Within r²SCAN+D3(BJ)+SOC, ZnCsP [P6̄m2] is found to have a computed E_gap of 1.10 eV.
Within r²SCAN0, CuBaPO₄ [I4̄] is found to have a computed E_gap of 4.13 eV.
Within r2SCAN, scheelite-type MoBaO₄ [I4₁/a] ((001) plane strained biaxially by -3%) is found to have a computed E_gap of 4.52 eV. When unstrained MoBaO4 (I41/a) is measured, the band gap is 4.43 eV (Urbach fit of absorption edge).
CaAg2Si2 [I4/mmm] (-2.4% biaxial strain in the (100) plane) was studied in vdW-DF-C09, where its computed E_gap equals 0.00 eV.
Within PBEsol, AuSeO3 [P21/m] is found to have a computed E_gap of 0.00 eV.
Mg₂Sn₂PbTe₅ [I4mm] (uniaxial strain ε = +1% along [110]) was studied in PBEsol, where its computed E_gap equals 0.32 eV.
Within LDA, SnAuNi₂ [F4̄3m] is found to have a computed E_gap of 0.00 eV.
Sn2Pb2GeSTe4 [Imm2] (+1% biaxial strain in the (001) plane) was studied in HSE06@PBE, where its computed E_gap equals 0.89 eV.
1T-TiS₂ [P3̄m1] was studied in r²SCAN+rVV10 (remark: doubtful: the gap is so narrow that the bands may be crossed or inverted), where its computed E_gap equals 0.12 eV. Experiment gives it a band gap of 0.2 eV (approximate, degenerate semiconductor).
Al₂B₄As₃PSb₂ [Cm] (+3% axial strain along [010] at fixed cross-section) was studied in HSE06, where its computed E_gap equals 0.99 eV.
Within M06-2X, chalcostibite CuSbS₂ [Pnma] (-3.6% axial strain along [010] at fixed cross-section) is found to have a computed E_gap of 4.29 eV. Experimentally, unstrained CuSbS2 (Pnma) has a band gap of 1.5 eV (approximate).
Cr5Al [C2/m] was studied in r2SCAN, where its computed E_gap equals 0.00 eV.